We ran r2SCAN+rVV10 on Ir1 Li2 Se5 Te1 (space group P2₁/c) and found that its magnetic moment is 0.00 μB/atom.
When Co1 Hf2 P4 Sr1 (space group P2/m) is calculated with r²SCAN, the calculated band gap is 0.00 eV.
We ran r²SCAN on In1 Mn6 Mo3 Si2 (space group Immm) and found that its volume is 14.3 Å³/atom.
When the (132) surface of Y6Rh5Cu (space group Cmmm) is calculated with r²SCAN, the work function is 3.44 eV.
We ran HSE06 on Al1 Cu1 Mg2 Te4 (space group I-42m) and found that its calculated least direct gap is 2.54 eV.
When O7 Ru2 Zr1 (space group P2₁) is calculated with r2SCAN+rVV10, the formation energy is -1.80 eV/atom.
When Ag1 Co1 Ge2 Sn1 (space group Pmmn) is calculated with r²SCAN, the volume is 17.8 Å³/atom.
When Ge2 O5 Ti2 (space group P2₁) is calculated with r2SCAN+U (remark: the magnetic order is undecided), the largest atomic moment is 0.63 μB, the magnetisation is 0.03 T, the size of the spin polarisation at Fermi level is 4 % and the lead of parallel spins over the best other order is -1 meV per magnetic atom.
We ran r²SCAN on ordered BeAs₀.₅P₁.₅ (space group Imm2) and found that its density is 3.13 g/cm³, its energy above competing phases is 69 meV/atom and its cohesive energy is 3.73 eV/atom.
When Ag1 Al1 Be2 S4 (space group Pc) is calculated with r2SCANh, the volume is 17.5 Å³/atom.
When the (11-28) face of Bi1 Sc2 Te1 (space group P6₃/mmc) is calculated with r²SCAN, the surface energy is 0.75 J/m2.
When hexagonal antiperovskite Ba₃SbN (space group P6₃/mmc) is calculated with r²SCAN, the magnetic moment is 0.00 μB/atom.
We ran r²SCAN on the (102) surface of Co3Cu5 (space group P4/mmm) and found that its work function is 4.64 eV.
When B1 C1 N1 (hexagonal) is measured, the density is 2.221 g/cm³ (powder, X-ray density, sample 3 of 3, X-ray diffraction). We ran r²SCAN on B1 C1 N1 (space group R-3m) and found that its density is 2.12 g/cm³, its energy above competing phases is 4 meV/atom and its states at Fermi level is 0.00 per eV per atom.
In experiments on LaSi (Pnma), the volume is 25.16 Å³/atom (diffraction). When lanthanum monosilicide (space group Cmcm) (spin-unpolarized) is calculated with r²SCAN, the volume is 25.9 Å³/atom.
When B1 Lu3 Sn1 (space group Pm-3m) is calculated with r²SCAN, the density is 9.50 g/cm³, the energy above competing phases is 32 meV/atom, the cohesive energy is 5.08 eV/atom and the states at Fermi level is 0.25 per eV per atom.